Computed values

Calculations on hexagonal Fe3PbGe2 [P6/mmm] with PET-OMat-S (machine-learned potential) yield a modulus of rigidity (Hill average) of 62.18 GPa, a VRH Young's modulus of 157.2 GPa, a C11 of 198.6 GPa, a C12 of 98.34 GPa, a C13 of 36.82 GPa and a C33 of 260.3 GPa.
Calculations on triclinic Lu4Zr3O12 [P1] with MACE-MPA-0 (machine-learned potential) yield a modulus of rigidity (Hill average) of 76.65 GPa, a VRH Young's modulus of 200.6 GPa and a Poisson's ratio νH in the Hill approximation of 0.309.
Calculations on rhombohedral RbPdF6 [R-3m] with PET-MAD-S 1.6 (machine-learned potential) yield a modulus of rigidity (Hill average) of 9.94 GPa, a VRH Young's modulus of 26.27 GPa, a C11 of 42.83 GPa, a C12 of 21.36 GPa, a C13 of 10.58 GPa and a C33 of 49.61 GPa.
Calculations on Co2CuAgAl4 [C222] with EAM (force field) (remark: doubtful: it relaxed to a cell whose proportions differ from the given one's by over 8%) yield a modulus of rigidity (Hill average) of 42.76 GPa, a VRH Young's modulus of 114.4 GPa, a Γ-point frequency of the computational cell's topmost phonon branch of 319.6 cm^-1, an energy of mixing ΔE_mix (reference states: CoCuAl2 and CoAgAl2, both in space group Cmme) of 5.317 meV atom⁻¹, a Poisson's ratio νH in the Hill approximation of 0.338 and a polycrystalline longitudinal sound velocity of 5.610 km s⁻¹.
Calculations on tetragonal Y3Sc4N7 [I4mm] with SevenNet-l3i5+D3(BJ) (machine-learned potential) yield a modulus of rigidity (Hill average) of 127.2 GPa, a VRH Young's modulus of 309.5 GPa, a C11 of 348.2 GPa, a C12 of 102.4 GPa, a C13 of 93.14 GPa and a C33 of 367.7 GPa.
With MACE-MPA-0 (machine-learned potential), we obtain for cubic MnRuCoSn [F-43m] a modulus of rigidity (Hill average) of 72.50 GPa, a VRH Young's modulus of 191.6 GPa, a C11 of 234.2 GPa, a C12 of 151.3 GPa, a C44 of 105.4 GPa and a Poisson's ratio νH in the Hill approximation of 0.322.
Calculations on rhombohedral Cs3Ag3As2 [R-3m] with DFT-HSE06 yield a modulus of rigidity (Hill average) of 6.83 GPa, a VRH Young's modulus of 18.26 GPa, a C11 of 28.29 GPa, a C12 of 9.34 GPa, a C13 of 14.82 GPa and a C33 of 36.74 GPa.
Calculations on LuScTa2O8 [P2] with DFT-PBEsol yield a modulus of rigidity (Hill average) of 63.48 GPa, a VRH Young's modulus of 168.3 GPa, a Γ-point frequency of the computational cell's topmost phonon branch of 812.4 cm^-1, an energy of mixing ΔE_mix (reference states: ScTaO4 and LuTaO4, both in space group P2/c) of 9.891 meV atom⁻¹, a Poisson's ratio νH in the Hill approximation of 0.326 and a polycrystalline longitudinal sound velocity of 5.479 km s⁻¹.
Calculations on LuMnRuSi2 [I-4m2] with PET-OMat-S (machine-learned potential) yield a modulus of rigidity (Hill average) of 72.93 GPa, a VRH Young's modulus of 187.4 GPa, a Poisson's ratio νH in the Hill approximation of 0.284, a polycrystalline longitudinal sound velocity of 5.469 km s⁻¹, an aggregate shear-wave velocity VS of 3.002 km s⁻¹ and a Debye temperature from elastic wave velocities of 396.3 K.
Calculations on monoclinic AcLaTl2Te3Se [Pm] with SevenNet-l3i5 (machine-learned potential) yield a modulus of rigidity (Hill average) of 10.47 GPa, a VRH Young's modulus of 27.38 GPa, a Γ-point frequency of the computational cell's topmost phonon branch of 128.1 cm^-1, an energy of mixing ΔE_mix (reference states: AcLaTl2Se4 and AcLaTl2Te4, both in space group P2/m) of 1.781 meV atom⁻¹, a Poisson's ratio νH in the Hill approximation of 0.308 and a polycrystalline longitudinal sound velocity of 2.395 km s⁻¹.
Calculations on monoclinic Sc3Ag3Te4Se2 [C2/m] with DFT-PBEsol yield a modulus of rigidity (Hill average) of 23.05 GPa, a VRH Young's modulus of 61.75 GPa, an energy of mixing ΔE_mix (reference states: ScAgTe2 and ScAgSe2, both in space group P-3m1) of 7.398 meV atom⁻¹, a Poisson's ratio νH in the Hill approximation of 0.339, a polycrystalline longitudinal sound velocity of 3.795 km s⁻¹ and an aggregate shear-wave velocity VS of 1.872 km s⁻¹.
With PET-MAD-S 1.6 (machine-learned potential), we obtain for Mg3Bi2 [R-3c] a modulus of rigidity (Hill average) of 16.54 GPa, a VRH Young's modulus of 42.37 GPa, a C11 of 77.36 GPa, a C12 of 33.21 GPa, a C13 of 14.60 GPa and a C33 of 37.61 GPa. Experiment gives Mg3Bi2 (P-3m1) a shear modulus of 13.4 GPa (resonant ultrasound spectroscopy) and a Young's modulus of 36 GPa (by resonant ultrasound spectroscopy).
With PET-MAD-S 1.6 (machine-learned potential), we obtain for TaIr2Cu [I4/mmm] a modulus of rigidity (Hill average) of 85.24 GPa, a VRH Young's modulus of 228.0 GPa, a C11 of 290.4 GPa, a C12 of 201.4 GPa, a C13 of 207.5 GPa and a C33 of 286.4 GPa.
With PET-OMat-S (machine-learned potential), we obtain for HfZrN [P3m1] a modulus of rigidity (Hill average) of 76.18 GPa, a VRH Young's modulus of 195.9 GPa, a C11 of 300.8 GPa, a C12 of 77.18 GPa, a C13 of 76.80 GPa and a C33 of 307.8 GPa.
With PET-OMat-S (machine-learned potential), we obtain for tetragonal YUBi2 [P4/mmm] a modulus of rigidity (Hill average) of 23.88 GPa, a VRH Young's modulus of 62.56 GPa, an energy of mixing ΔE_mix (reference states: UBi and YBi, both in space group Fm-3m) of 14.52 meV atom⁻¹ and a Poisson's ratio νH in the Hill approximation of 0.310.
Calculations on monoclinic AlGa5PAs2Sb3 [Cm] with MACE-MPA-0 (machine-learned potential) yield a modulus of rigidity (Hill average) of 29.04 GPa, a VRH Young's modulus of 74.04 GPa, a Γ-point frequency of the computational cell's topmost phonon branch of 333.8 cm^-1, an energy of mixing ΔE_mix (reference states: Ga6PAs2Sb3 and Al6PAs2Sb3, both in space group Cm) of 4.739 meV atom⁻¹, a Poisson's ratio νH in the Hill approximation of 0.275 and an empirically estimated Vickers hardness of 4.386 GPa.
With PET-MAD-S 1.6 (machine-learned potential), we obtain for hexagonal ScPd2Zn3 [P6/mmm] a modulus of rigidity (Hill average) of 45.89 GPa, a VRH Young's modulus of 120.5 GPa, a C11 of 156.0 GPa, a C12 of 73.79 GPa, a C13 of 76.38 GPa and a C33 of 211.9 GPa.
With PET-OMat-S (machine-learned potential), we obtain for orthorhombic Ta3W3Mo2 [Immm] a modulus of rigidity (Hill average) of 87.17 GPa, a VRH Young's modulus of 233.6 GPa, a Poisson's ratio νH in the Hill approximation of 0.340, a polycrystalline longitudinal sound velocity of 4.751 km s⁻¹, an aggregate shear-wave velocity VS of 2.339 km s⁻¹ and a Debye temperature from elastic wave velocities of 305.6 K.
With PET-OMat-S (machine-learned potential), we obtain for monoclinic Rh5NiIn6 [P2/m] a modulus of rigidity (Hill average) of 44.97 GPa, a VRH Young's modulus of 121.9 GPa, a Poisson's ratio νH in the Hill approximation of 0.355, a polycrystalline longitudinal sound velocity of 4.386 km s⁻¹, an aggregate shear-wave velocity VS of 2.080 km s⁻¹ and a Debye temperature from elastic wave velocities of 272.0 K.
Calculations on orthorhombic Ba2Pt4Cu5Au [Cmmm] with PET-OMAD-S (machine-learned potential) yield a modulus of rigidity (Hill average) of 41.82 GPa, a VRH Young's modulus of 111.5 GPa, a Γ-point frequency of the computational cell's topmost phonon branch of 237.2 cm^-1, an energy of mixing ΔE_mix (reference states: BaPt2Au3 and BaPt2Cu3, both in space group P6/mmm) of -7.958 meV atom⁻¹, a Poisson's ratio νH in the Hill approximation of 0.333 and a polycrystalline longitudinal sound velocity of 3.710 km s⁻¹.
Calculations on hexagonal Ca2LaGa6 [P6/mmm] with PET-MAD-S 1.6 (machine-learned potential) yield a modulus of rigidity (Hill average) of 33.16 GPa, a VRH Young's modulus of 82.94 GPa, a C11 of 123.2 GPa, a C12 of 32.66 GPa, a C13 of 34.38 GPa and a C33 of 67.99 GPa.
With PET-OMAD-S (machine-learned potential), we obtain for MgCu4Bi [F-43m] a modulus of rigidity (Hill average) of 36.07 GPa, a VRH Young's modulus of 95.88 GPa, a C11 of 131.3 GPa, a C12 of 74.44 GPa, a C44 of 42.31 GPa and a Poisson's ratio νH in the Hill approximation of 0.329.
With MACE-MPA-0 (machine-learned potential), we obtain for InGa5Al2N4P4 [P1] a modulus of rigidity (Hill average) of 40.03 GPa, a VRH Young's modulus of 104.7 GPa, a Γ-point frequency of the computational cell's topmost phonon branch of 502.3 cm^-1, an energy of mixing ΔE_mix (reference states: In3AlN2P2 and Ga3AlN2P2, both in space group Cm) of 22.38 meV atom⁻¹, a Poisson's ratio νH in the Hill approximation of 0.307 and an empirically estimated Vickers hardness of 6.045 GPa.
Calculations on trigonal Ra2SrPo3 [P-3m1] with PET-MAD-S 1.6 (machine-learned potential) yield a modulus of rigidity (Hill average) of 18.87 GPa, a VRH Young's modulus of 46.95 GPa, a C11 of 54.41 GPa, a C12 of 16.41 GPa, a C13 of 21.73 GPa and a C33 of 46.87 GPa.
Calculations on tetragonal Cs2AgBiCl6 [I4/m] with DFT-PBEsol yield a modulus of rigidity (Hill average) of 7.26 GPa, a VRH Young's modulus of 20.08 GPa, a C11 of 37.89 GPa, a C12 of 21.78 GPa and a C13 of 23.83 GPa.
With PET-MAD-S 1.6 (machine-learned potential), we obtain for orthorhombic V2W3Sn [Cmmm] a modulus of rigidity (Hill average) of 75.91 GPa, a VRH Young's modulus of 203.8 GPa, a Γ-point frequency of the computational cell's topmost phonon branch of 283.5 cm^-1, an energy of mixing ΔE_mix (reference states: V5Sn and W5Sn, both in space group Cmmm) of 25.61 meV atom⁻¹, a Poisson's ratio νH in the Hill approximation of 0.342 and a polycrystalline longitudinal sound velocity of 4.822 km s⁻¹.
With PET-OMat-S (machine-learned potential), we obtain for trigonal La6TiNbBi10 [P-31m] a modulus of rigidity (Hill average) of 25.60 GPa, a VRH Young's modulus of 66.21 GPa, a Γ-point frequency of the computational cell's topmost phonon branch of 178.0 cm^-1, an energy of mixing ΔE_mix (reference states: La3TiBi5 and La3NbBi5, both in space group P63/mcm) of -0.843 meV atom⁻¹, a Poisson's ratio νH in the Hill approximation of 0.293 and a polycrystalline longitudinal sound velocity of 3.058 km s⁻¹.
With PET-OMAD-S+D3(BJ) (machine-learned potential), we obtain for tetragonal Sb2H8IBr [P4mm] a modulus of rigidity (Hill average) of 7.47 GPa, a VRH Young's modulus of 20.25 GPa, a Γ-point frequency of the computational cell's topmost phonon branch of 1812 cm^-1, an energy of mixing ΔE_mix (reference states: SbH4Br and SbH4I, both in space group P4/nmm) of 4.097 meV atom⁻¹ and a Poisson's ratio νH in the Hill approximation of 0.357.
Calculations on tetragonal La2Ni2Sn [P4/mbm] with PET-OMat-S (machine-learned potential) yield a modulus of rigidity (Hill average) of 20.82 GPa, a VRH Young's modulus of 56.61 GPa, a C11 of 83.22 GPa, a C12 of 57.91 GPa, a C13 of 58.85 GPa and a C33 of 86.65 GPa.
Calculations on Ir2Sb2TeS [P21] with MACE-MPA-0+D3(BJ) (machine-learned potential) yield a modulus of rigidity (Hill average) of 79.21 GPa, a VRH Young's modulus of 202.6 GPa, a Γ-point frequency of the computational cell's topmost phonon branch of 303.9 cm^-1, an energy of mixing ΔE_mix (reference states: IrSbTe and IrSbS, both in space group P213) of 54.12 meV atom⁻¹, a Poisson's ratio νH in the Hill approximation of 0.279 and a polycrystalline longitudinal sound velocity of 4.899 km s⁻¹.
Calculations on monoclinic Sc2AlInN4 [Pm] with DFT-r2SCAN yield a modulus of rigidity (Hill average) of 54.87 GPa, a VRH Young's modulus of 147.2 GPa, a Γ-point frequency of the computational cell's topmost phonon branch of 672.5 cm^-1, an energy of mixing ΔE_mix (reference states: ScInN2 and ScAlN2, both in space group Pmc21) of 39.61 meV atom⁻¹, a Poisson's ratio νH in the Hill approximation of 0.342 and a polycrystalline longitudinal sound velocity of 7.217 km s⁻¹.
With PBEsol0+SOC, we obtain for monoclinic RbTlIn2Cl4 [P2/m] a modulus of rigidity (Hill average) of 6.72 GPa, a VRH Young's modulus of 18.24 GPa, a Γ-point frequency of the computational cell's topmost phonon branch of 151.2 cm^-1, a Poisson's ratio νH in the Hill approximation of 0.358, a polycrystalline longitudinal sound velocity of 2.679 km s⁻¹ and an aggregate shear-wave velocity VS of 1.261 km s⁻¹.